DFT-LDA predicts that K2Pb2S3 (C2/m, no. 12) has a volume per atom of 29 Å³ per atom.
r²SCAN gives CsVS2 (C2/c, no. 15) (remark: doubtful) a volume per atom of 30 Å³ per atom.
GGA-PBEsol predicts that KNa2TlBrCl3 (Pm, no. 6) (+1.5% isotropic strain within the (001) plane) has a volume per atom of 28 Å³ per atom.
GAM predicts that Ti6Nb2PdPt3 (I4mm) has a volume per atom of 16 Å³ per atom.
r²SCAN gives MnFe2Si3 (Cmmm, no. 65) a volume per atom of 13 Å³ per atom.
r²SCAN+rVV10 predicts that Ba2CoAuN (P4/mmm) has a volume per atom of 23 Å³ per atom.
PET-OMat-S+D3(BJ) (machine-learned potential) gives MgTiRhGa (F-43m, no. 216) a volume per atom of 15 Å³ per atom.
r²SCAN gives Mg4RhPd2Au (R-3m, no. 166) a volume per atom of 16 Å³ per atom.
MS0 gives Li5PO (P4/mmm, no. 123) a volume per atom of 11 Å³ per atom.
HSE predicts that ScTaN2O (Fmm2, no. 42) has a volume per atom of 13 Å³ per atom.
HSE predicts that FeGe2 (P42/mnm) has a volume per atom of 16 Å³ per atom.
GGA-PBEsol gives BiSbV2O8 (P2, no. 3) a volume per atom of 16 Å³ per atom.
r²SCAN+D3(BJ) gives Cu2SbPS8 (C2) a volume per atom of 25 Å³ per atom.
r²SCAN+rVV10 predicts that MgMoSe4 (C2/c, no. 15) (-1.5% isotropic strain within the (010) plane) has a volume per atom of 24 Å³ per atom.
r²SCAN+D3(BJ) gives Ga4Se3S2 (C2/m, no. 12) a volume per atom of 20 Å³ per atom.
OFR2 predicts that SiSn (Pmma, no. 51) (+1.2% isotropic strain within the (001) plane) has a volume per atom of 27 Å³ per atom.
DFT-LDA gives Li2Nb2Se3O (P3m1, no. 156) a volume per atom of 15 Å³ per atom.
optB88-vdW predicts that AgAsO3 (C2/m, no. 12) has a volume per atom of 13 Å³ per atom. When AgAsO3 (Pca21) is measured, the volume is 13.57 Å³/atom (diffraction).
HSE predicts that IrAgCu3 (Cm, no. 8) has a volume per atom of 14 Å³ per atom.
r²SCAN+D3(BJ)-ATM predicts that Mg2La3Ag (P4/mmm, no. 123) has a volume per atom of 30 Å³ per atom.
r²SCAN+SOC predicts that Mg2GaSi (Amm2, no. 38) (-2.25% axial strain in the [100] direction) has a volume per atom of 19 Å³ per atom.
r²SCAN gives Hg5MgS4Te2 (P3m1) a volume per atom of 28 Å³ per atom.
mBEEF predicts that zinc-blende SiGe (F-43m) (+2.25% uniaxial strain along [110]) has a volume per atom of 21 Å³ per atom.
HISS predicts that ReRh2 (Immm, no. 71) has a volume per atom of 14 Å³ per atom.
r²SCAN gives KNaLi2Be4P4 (C2/m, no. 12) a volume per atom of 16 Å³ per atom.
GGA-PBEsol predicts that HgZnSeS (Cc, no. 9) (-2.4% axial strain in the [010] direction) has a volume per atom of 23 Å³ per atom.
DFT-LDA predicts that AuNbF6 (Fm-3m) has a volume per atom of 20 Å³ per atom.
GGA-PBEsol gives TaPt2Ni (I4/mmm, no. 139) a volume per atom of 14 Å³ per atom.
GGA-PBEsol predicts that Mn2CoAl (F-43m, no. 216) (+0.5% axial strain in the [001] direction) (remark: doubtful) has a volume per atom of 11 Å³ per atom.
r²SCAN gives Ta2W2MoN5 (P3m1, no. 156) (+2.4% axial strain in the [0001] direction) a volume per atom of 11 Å³ per atom.
PET-OMat-S (machine-learned potential) gives Co2AlSi2 (P-3m1) (-0.75% biaxial strain in the (10-10) plane) a volume per atom of 12 Å³ per atom.
SG4 predicts that MgIrCuGa (F-43m) has a volume per atom of 14 Å³ per atom.